Calculated properties

compound, space group, system, method, remark, result, experiment
SrN3Cl, P21/m, -, HSE, -, D_calc 3.177 g cm⁻³; mean nearest-neighbour (NN) spacing 1.857 Å; cell parameter a 5.420 Å; b lattice parameter 4.245 Å; unit-cell edge length c 7.636 Å; cell angle beta (conventional cell) 100.9 deg, -
Cs6OTe2, P-3m1, -, AK13, -, mean electronic dielectric constant ε_∞ 3.460; directionally averaged long-wavelength refractive index 1.860; refractive index difference n_e − n_o -0.017, -
Cu1 Hg2 In1 Te4, Cm, "(010) biaxial strain, ε = +3.6%", r²SCAN, -, cell parameter a 17.42 Å; b lattice parameter 4.389 Å; unit-cell edge length c 8.092 Å; D_calc 6.608 g cm⁻³; mean nearest-neighbour (NN) spacing 2.750 Å; minimum first-shell coordination distance d_min of Hg 2.815 Å, -
CsNa2LaCl6, R3, on the lattice of CsNa2YCl6, r²SCAN, -, computed smallest direct gap 4.974 eV, -
Ba1 O3, Aea2, pressure: 7.5 GPa, optB88-vdW, without LO-TO splitting, highest Γ-point phonon frequency 868 cm⁻¹, -
monoclinic GaTe, C2/m, -, DFT-LDA, -, cell volume per atom 29 A^3/atom, volume = 29.94 Å³/atom (diffraction)
I6 Li1 Na1 Sn2, R3, -, HISS+SOC, -, lowest optical phonon frequency at Γ (imaginary shown as negative) 28.11 cm⁻¹, -
Ge1 Si5, I-4m2, -0.8% [001] uniaxial strain, r²SCAN, -, cell parameter a 3.880 Å; unit-cell edge length c 16.28 Å; D_calc 2.888 g cm⁻³; mean nearest-neighbour (NN) spacing 2.361 Å; minimum first-shell coordination distance d_min of Ge 2.387 Å; largest Ge–ligand distance in the first coordination shell 2.387 Å, -
half-Heusler MgAuSn, -, -, SevenNet-l3i5 (machine-learned potential), -, enthalpy of formation -0.4 eV per atom, -
KNaTl2O2, Cm, -, r²SCAN+D3(BJ)-ATM, -, computed smallest direct gap 2.000 eV, -
Se2 Sn7 Te5, C2/m, fixed Pb₇Se₂Te₅ cell, HSE, -, computed E_g 0.3 eV, -
Pd2 Pt1 Sc1, P4/mmm, pressure: 15 GPa, HSE, -, cell volume per atom 15 A^3/atom, -
Fe1 Mg1 Pt2, P4/mmm, "(001) biaxial strain, ε = -0.5%", HSE, -, "D(E) averaged from about 0.2 eV below to about 0.2 eV above E_F 0.232 states/eV per atom; DOS spin polarization near E_F -27.98 %; largest atomic spin magnetic moment 3.693 Bohr magnetons; strain energy E_s 0.536 meV per atom; average in-plane normal stress (+ tensile, − compressive) -1.306 GPa", -
Pb2 S2 Sn1 Te1, P-3m1, pressure: 2 GPa, r²SCAN-L, -, cell volume per atom 28 A^3/atom, -
Ir2 Ti1 Y1, P4/mmm, -, SCAN+rVV10, -, enthalpy of formation -1.0 eV per atom, -
β-Al2TiO5, Cmcm, +0.75% biaxial strain in the (100) plane, AM05, -, computed smallest direct gap 3.274 eV, -